Computed values

When ordered Sn₀.₂Si₀.₃Ge₀.₅ (I4̄m2) is calculated with SCAN, the ΔEf is 0.1 eV per atom.
When W₂Mo₂SSe₇ (Cm) ((100) plane strained biaxially by +1.5%, remaining dimensions unchanged) is calculated with CHGNet 0.3.0+D3(BJ) (machine-learned potential), the E(ε) − E(0) is 6.838 meV per atom and the mean in-plane stress σ∥ (positive = tensile) is 3.437 GPa.
When CdHgCo₄O₈ (F4̄3m) is calculated with DFT (PBE), the ΔEf is -0.9 eV per atom.
We ran DFT (PBE) on La2BiAlO6 (P4/mmm) and found that its ΔEf is -2.3 eV per atom.
When CdI2-type HfSe₂ ((0001) plane strained biaxially by -1.5%, remaining dimensions unchanged) is calculated with CHGNet 0.3.0+D3(BJ) (machine-learned potential), the E(ε) − E(0) is 3.128 meV per atom and the mean in-plane stress σ∥ (positive = tensile) is -1.436 GPa.
When AgInTe₂ (I4̄2d) is calculated with DFT (PBE), the average volume per atom is 35 Å3/atom. Experimentally, AgInTe2 (I-42d) has a volume of 33.02 Å³/atom (diffraction).
When MgTiGeO₅ (Amm2) (biaxial ε∥ = +2.4%, (010) plane) is calculated with DFT (PBEsol), the E(ε) − E(0) is 9.616 meV per atom and the mean in-plane stress σ∥ (positive = tensile) is 5.563 GPa.
We ran DFT (PBE) on CuAu-ordered GaP₀.₅As₀.₅ (P4̄m2) and found that its D_calc is 4.580 g/cc, its nearest-neighbor distance averaged over all atoms is 2.421 Å, its lattice constant a is 3.979 Å, its c-axis lattice parameter is 5.618 Å and its average Ga-site bond length (4 nearest neighbors) is 2.436 Å.
We ran PET-OMat-S (machine-learned potential) on Ba₂HfZrO₆ (P4/mmm) (+1.5% strain applied along the [100] axis) and found that its average volume per atom is 15 Å3/atom.
When CoPtSn₄ (P4/mmm) is calculated with MACE-MPA-0 (machine-learned potential), the lowest zone-center optical phonon frequency (negative if imaginary) is 66.51 1/cm.
When a free-standing 2D crystal of SnO (uniaxially strained in-plane by +1%, normal to a shortest lattice vector) is calculated with DFT (PBEsol), the electron effective mass m* is 0.42 m_e.
We ran PBE+D3(BJ) on TaWS₄ (P6̄m2) (-0.8% strain applied along the [112̄0] axis) and found that its computed E_gap is 0.0 eV.
We ran DFT (r2SCAN) on LaYAl2O6 (R32) (-2.4% uniaxial strain along [0001]) and found that its computed direct gap Eg,dir is 5.090 eV.
We ran DFT (PBEsol) on Cu2ZnGeSe4 (I-4) (-2.25% biaxial strain in the (001) plane, other dimensions held) and found that its E(ε) − E(0) is 11.22 meV per atom and its mean in-plane stress σ∥ (positive = tensile) is -3.808 GPa.
When cubic BaTiO₃ (biaxial ε∥ = +1%, (001) plane) is calculated with PBEsol+U, the average volume per atom is 13 Å3/atom. As measured, unstrained BaTiO3 (Pm-3m) has a volume of 12.86 Å³/atom (diffraction).
When Cd3HgZnS5 (Cm) is calculated with DFT (PBEsol), the D_calc is 5.370 g/cc, the nearest-neighbor distance averaged over all atoms is 2.444 Å, the lattice constant a is 21.12 Å, the cell length b is 4.042 Å, the c-axis lattice parameter is 5.748 Å and the lattice parameter β (conventional cell) is 105.8 °.
We ran PET-OMat-S (machine-learned potential) on InGa₂Al₅N₈ (P4̄2m) and found that its single-crystal elastic constant C44 is 149.9 GPa.
We ran PET-OMat-S (machine-learned potential) on TiWO5 (Amm2) (+3.6% biaxial strain in the (001) plane, other dimensions held) and found that its E(ε) − E(0) is 53.20 meV per atom and its mean in-plane stress σ∥ (positive = tensile) is 15.96 GPa.
We ran PET-MAD-S 1.6+D3(BJ) (machine-learned potential) on WSSe (P3̄m1) (+2.4% strain along the [11̄00] axis, no transverse cell relaxation) and found that its lowest zone-center optical phonon frequency (negative if imaginary) is 15.58 1/cm.
We ran DFT (PBEsol) on ordered Sn₀.₅Si₀.₅O₂ (P2₁) (+1.2% strain applied along the [100] axis) and found that its electron effective mass m* is 0.53 m_e.
When GdLaAg₄Sn₄ (P4mm) (biaxial ε∥ = +2%, (110) plane) is calculated with DFT (PBEsol), the maximum local spin moment is 6.743 Bohr magnetons, the E(ε) − E(0) is 6.797 meV per atom and the mean in-plane stress σ∥ (positive = tensile) is 2.415 GPa.
We ran B3LYP on NbAs (I4₁md) (+3.6% strain applied along the [001] axis) and found that its computed E_gap is 0.0 eV. In experiments on unstrained NbAs (I41md), the band gap is 0 eV (metallic, no gap).
We ran PET-OMat-S (machine-learned potential) on Li₂SnWO₆ (R3) and found that its lowest zone-center optical phonon frequency (negative if imaginary) is 136.9 1/cm.
When CdHgSeTe (R3m) is calculated with PBE+D3(BJ) (remark: without LO-TO splitting), the highest Γ-point phonon frequency is 161 1/cm.
When Cs₂Ag₄Cl₄IBr (Pm) (-1.6% strain applied along the [001] axis) is calculated with DFT (PBEsol), the maximum distance from Ag to its first-shell neighbors is 2.910 Å and the average lateral strain is 0.413 %.
When HfSiC2 (P63mc) is calculated with RPBE, the hole effective mass (harmonic mean over directions) is 1.309 m_e.
When SnSb₂Te₄ (R3̄m) is calculated with rev-vdW-DF2, the average volume per atom is 33 Å3/atom. In experiments on it, the volume is 31.94 Å³/atom (diffraction).
When H₄ScNF₄ (I4/mcm) (pressurized to 4 GPa) is calculated with hybrid DFT (HSE06), the computed E_gap is 8.4 eV.
We ran EAM (force field) on Co₉Pt₂Pd (P4/mmm) and found that its average volume per atom is 12 Å3/atom.
When In₄TeSeS₂ (Pm) (biaxial ε∥ = -0.75%, (001) plane) is calculated with MACE-MPA-0 (machine-learned potential) (remark: doubtful: it relaxed to a cell whose proportions differ from the given one's by over 8%), the E(ε) − E(0) is 0.385 meV per atom and the mean in-plane stress σ∥ (positive = tensile) is -0.290 GPa.
We ran DFT (PBEsol) on Co₃Pt₃Cu₂ (R3m) and found that its average DOS within approximately ±0.2 eV of the Fermi level is 0.795 states/eV per atom, its spin polarization around the Fermi energy is -51.04 % and its maximum local spin moment is 1.962 Bohr magnetons.
When Ba6Gd2Al4O15 (C2) is calculated with PBE+U, the lattice constant a is 18.52 Å, the cell length b is 5.989 Å, the c-axis lattice parameter is 7.952 Å and the lattice parameter β (conventional cell) is 91.40 °.